{"formula": "Y3GaN", "sg": "Cmcm", "xc": "DFT-r2SCAN", "average volume per atom [A^3/atom]": 21.5}
{"formula": "calcite (calcium carbonate)", "case": "at 300 K", "xc": "DFT-r2SCAN", "frequency ω at which the normalized cumulative κL of 100 nm grains reaches 50% [cm⁻¹]": 106, "frequency ω at which the normalized cumulative κL of 100 nm grains reaches 90% [cm⁻¹]": 252}
{"formula": "CuPdF5", "sg": "Immm", "xc": "r2SCAN shifted to the HSE06 gap", "real refractive index (589 nm)": 1.85}
{"formula": "zincblende silicon carbide", "case": "boron in an interstitial position", "xc": "DD-RSH-CAM", "remark": "further charges may be stable", "zero-phonon line for hole capture in charge state +2 [eV]": 1.55, "Franck-Condon shift dFC for capture of a hole by a center of charge +2 [eV]": 0.77, "luminescence peak if a centre of charge +2 captures a hole radiatively [eV]": 0.78}
{"formula": "Ga7AlSb8", "sg": "F-43m", "case": "interstitial H", "xc": "DD-RSH-CAM", "(+1/−1) level relative to the valence band maximum [eV]": 0.35, "(+1/−1) level's depth below the conduction band minimum [eV]": 0.68}
{"formula": "GeO2", "sg": "I-4m2", "case": "at 300 K", "xc": "DFT-r2SCAN", "frequency ω at which the normalized cumulative κL of 100 nm grains reaches 50% [cm⁻¹]": 70, "frequency ω at which the normalized cumulative κL of 100 nm grains reaches 90% [cm⁻¹]": 178}
{"formula": "monoclinic CeH2CP2O6", "sg": "C2/m, #12", "case": "at 600 K", "xc": "r2SCAN+U", "heat-carrier mean free path (median) [nm]": 14}
{"formula": "monoclinic CuAlTeS", "sg": "Cc, #9", "xc": "DFT-r2SCAN", "NLO coefficient d_powder [pm/V]": 13.8, "largest second-harmonic generation d coefficient for all-parallel polarisations [pm/V]": 22.7, "Miller's delta [pm/V]": 0.050}
{"formula": "rhombohedral Sr3Ni2Rh7", "sg": "R-3m, #166", "xc": "r2SCAN with spin–orbit coupling", "Ni orbital magnetic moment (spin quantization axis along a) [μB]": 0.048}
{"formula": "orthorhombic V3Co2Pt2", "sg": "Cmmm, #65", "xc": "DFT-r2SCAN", "distance between nearest cobalt atoms [Å]": 2.28, "shortest V–Co bond length [Å]": 2.52, "shortest Co–Pt bond length [Å]": 2.53, "distance between nearest vanadium atoms [Å]": 2.69}
{"formula": "tetragonal Ti4Nb3Sn", "sg": "P4/mmm, #123", "xc": "r2SCAN with spin–orbit coupling", "anisotropy constant K [MJ/m³]": -0.30, "magnetic anisotropy ΔE [meV per magnetic atom]": -0.066}
{"formula": "hexagonal molybdenum disulphide (MoS2)", "sg": "P63/mmc, #194", "xc": "r2SCAN with spin–orbit coupling", "Sa (undoped, 600 K) [μV K⁻¹]": -494}
{"formula": "rhombohedral Na3Ce3SnS8", "sg": "R-3m, #166", "xc": "r2SCAN+rVV10", "Na-site Vzz [×10²¹ V/m²]": -0.22, "EFG asymmetry (Na)": 0.23, "unsigned quadrupole coupling constant (QCC) of Na [MHz]": 0.556, "highest nuclear quadrupole resonance frequency of sodium [MHz]": 0.280, "Sn-site Vzz [×10²¹ V/m²]": -1.10, "EFG asymmetry (Sn)": 0.00}
{"formula": "trigonal Y6Ge3S14", "sg": "P3, #143", "xc": "HSE06 with spin–orbit coupling", "intrinsic thermopower at 900 K with a scattering rate proportional to the density of states [μV K⁻¹]": -983}
{"formula": "tetragonal Hf2ZrCo", "sg": "P4/mmm, #123", "xc": "r2SCAN with spin–orbit coupling", "anisotropy constant K [MJ/m³]": 1.31, "magnetic anisotropy ΔE [meV per magnetic atom]": 0.63}
{"formula": "monoclinic Cu2SiS3", "xc": "GW (G0W0 from r2SCAN)", "calculated minimum vertical gap between the valence and conduction bands [eV]": 2.44, "calculated Eg (with SOC) [eV]": 2.44, "calculated Eg^dir (with SOC) [eV]": 2.44, "measured": "band gap 2.56 eV (powder)"}